Compound  Symmetry  System  Functional  Remark  Energy of formation [eV/atom]  lab value
ferroelectric P2S6Sn2  -  -  DFT-PBE  -  -0.36  -
B2 AlRu  -  -  DFT-PBE  -  -0.64  formation enthalpy -109 kJ/mol, or -0.5649 eV/atom (calorimetry)
Heusler Ru2SnTi  -  -  DFT-HSE06  -  -0.84  -
tetragonal BaO4W  -  -  PBE+U  -  -2.78  formation enthalpy -1703 kJ/mol (298 K)
Ca2AlTaO6  P21/c  -  PBE0  -  -3.20  -
Pd2HfGa  Fm-3m  -  PET-OMat (a learned potential that was trained on PBE), at its own relaxed structure and not DFT's  -  -0.72  -
B1 LaP  -  -  DFT-r2SCAN  -  -1.82  formation enthalpy -72.2 kcal/mol, or -1.57 eV/atom (NaCl type)
type-I clathrate Au3Ba4Ge20  -  -  HSE06+D3  -  -0.37  -
olivine-type LiNiO4P  -  -  r2SCAN+U  -  -2.26  -
Ba2BiInS5  Cmc21  -  r2SCANh  -  -1.52  -
KF  Fm-3m  -  vdW-DF3-opt2  -  -2.88  formation enthalpy -567 kJ/mol (298.15 K, National Bureau of Standards evaluated thermochemical data)
B1 BrNa  -  -  r2SCAN+D4  -  -1.80  formation enthalpy -361 kJ/mol, or -1.87 eV/atom (cubic, 298 K)
U3Si  I4/mcm  -  HSEsol  -  -0.32  formation enthalpy -0.27 eV/atom (fluorine bomb calorimetry)
AlB2-type MgB2  P6/mmm  -  r2SCANh  -  -0.17  formation enthalpy -51.5 kJ/mol (calorimetry)
phase II CsNO3  -  -  BEEF-vdW  -  -1.02  formation enthalpy -494.2 kJ/mol, or -1.024 eV/atom (II, 298 K)
C15 LaRu2  Fd-3m  -  DFT (LDA)  -  -0.06  -
orthorhombic AsO5RbTi  Pna21  -  r2SCAN+rVV10  -  -2.39  -
orthorhombic PdS2  Pbca  -  r2SCAN-L  -  -0.33  formation enthalpy -18.7 kcal/mol, or -0.27 eV/atom (298 K)
rock-salt ClLi  Fm-3m  -  DFT-PBEsol  -  -1.88  formation enthalpy -96 kcal/mol (NaCl structure, 298 K)
tetragonal FeGa3 intermetallic  P42/mnm  -  LAK  -  0.06  formation enthalpy -99.2 kJ/mol, or -0.257 eV/atom (powder, 298 K, direct synthesis calorimetry)
monoclinic Na7Co2O6 (sodium cobalt oxide)  C2/c  -  DFT-PBEsol  -  -1.25  -
hexagonal CuGeLa3Se7  P63  -  MS2  -  -1.50  -
AlB2-type HfB2  P6/mmm  -  SCAN  -  -1.02  formation enthalpy -80 kcal/mol, or -1.16 eV/atom (298 K)
pyrope garnet Al2Mg3O12Si3  -  -  DFT-PBEsol  -  -2.93  formation enthalpy -6285 kJ/mol (pyrope, 298.15 K)
cubic LaIn3 intermetallic  Pm-3m  -  DFT-HSE06  -  -0.58  formation enthalpy -209 kJ/mol (AuCu3 type, 298 K, calorimetry)
columbite CoNb2O6  -  -  DFT-r2SCAN  -  -2.54  -
C15 Ir2Nd  -  r2SCAN-optimized structure  RPA  -  -0.74  formation enthalpy -202.8 kJ/mol, or -0.7006 eV/atom (powder, direct synthesis calorimetry)
tetragonal BrLaO  P4/nmm  -  DFT-PBE  it relaxed far from the starting structure  -2.99  -
hexagonal ErSi2  -  -  AM05  -  -0.59  -
Na2In2GeSe6  Cc  -  r2SCAN+D4  -  -0.84  -
tetragonal P2S8Zn3  P-4n2  -  vdW-DF-cx  -  -0.48  -
hexagonal Sc2Al intermetallic  P63/mmc  -  revPBE  -  -0.34  -